First-principles data

Sn2Ge11Si (R3m) by r2SCAN => lattice constant a 4.078 Å, lattice constant c 70.88 Å, density 5.193 g/cm³, mean distance to the nearest neighbour 2.486 Å
HfTiAg10 (I4/mmm), -0.5% uniaxial strain along [001] by r2SCAN => lattice constant a 4.149 Å, lattice constant c 24.45 Å, density 10.30 g/cm³, mean distance to the nearest neighbour 2.896 Å, shortest distance from Ag to its first shell of neighbours 2.881 Å, longest distance from Ag to its first shell of neighbours 2.942 Å
tetragonal PdCa2H4 (I4/mmm) by r2SCAN => lattice constant a 3.550 Å, lattice constant c 13.82 Å, density 3.636 g/cm³, mean distance to the nearest neighbour 1.990 Å
rhombohedral ordered Mg0.25Hg0.75S0.25Te0.75 (R3m) by r2SCAN => lattice constant a 4.529 Å, lattice constant c 44.14 Å, density 6.615 g/cm³, mean distance to the nearest neighbour 2.724 Å
orthorhombic Re4EuGe2 (Pnnm) by PBE+U => lattice constant a 7.561 Å, lattice constant b 15.65 Å, lattice constant c 4.233 Å
tetragonal Ni6PdCr (P4/mmm) by PBEsol => lattice constant a 3.524 Å, lattice constant c 7.070 Å, density 9.654 g/cm³, mean distance to the nearest neighbour 2.445 Å
TlSe-type InGaSe2 (I4/mcm), at 1 GPa by r2SCAN => lattice constant a 8.017 Å, lattice constant c 6.290 Å, density 5.627 g/cm³, mean distance to the nearest neighbour 2.606 Å, shortest distance from Se to its first shell of neighbours 2.427 Å, longest distance from Se to its first shell of neighbours 2.427 Å [lab value: InGaSe2 (I4/mcm) at ambient pressure: a = 8.051, c = 6.317 Å (X-ray diffraction)]
monoclinic PtTaSe3Te (Cm), (100) biaxial strain, ε = +2% by r2SCAN+D3(BJ) => lattice constant a 13.81 Å, lattice constant b 3.714 Å, lattice constant c 6.280 Å, density 8.536 g/cm³, mean distance to the nearest neighbour 2.549 Å, shortest distance from Ta to its first shell of neighbours 2.448 Å
trigonal SnHf4S6Se4 (P3m1), 0.5 GPa by HSE06+D3 => lattice constant a 3.666 Å, lattice constant c 30.29 Å, density 6.315 g/cm³, mean distance to the nearest neighbour 2.570 Å, mean distance from the Sn site to its 6 nearest neighbours 2.609 Å
trigonal Zn5HgSe2Te4 (P3m1) by HSE06 => lattice constant a 4.282 Å, lattice constant c 21.15 Å, density 5.912 g/cm³, mean distance to the nearest neighbour 2.590 Å
monoclinic NbAs2 (C2/m), (001) biaxial strain, ε = +1.2% by r2SCAN => lattice constant a 9.483 Å, lattice constant b 3.456 Å, lattice constant c 7.827 Å, density 7.262 g/cm³, mean distance to the nearest neighbour 2.626 Å, shortest distance from Nb to its first shell of neighbours 2.676 Å [lab value: NbAs2 (C2/m): a = 9.354, b = 3.381, c = 7.799 Å (on the paper's own axes); unstrained NbAs2 (monoclinic, C2/m): density 7.41 g/cm³]
monoclinic HgPbSn4Se6 (C2/m) by r2SCAN => lattice constant a 7.323 Å, lattice constant b 12.76 Å, lattice constant c 7.345 Å, density 6.951 g/cm³, mean distance to the nearest neighbour 2.969 Å, β of the conventional cell 109.3 °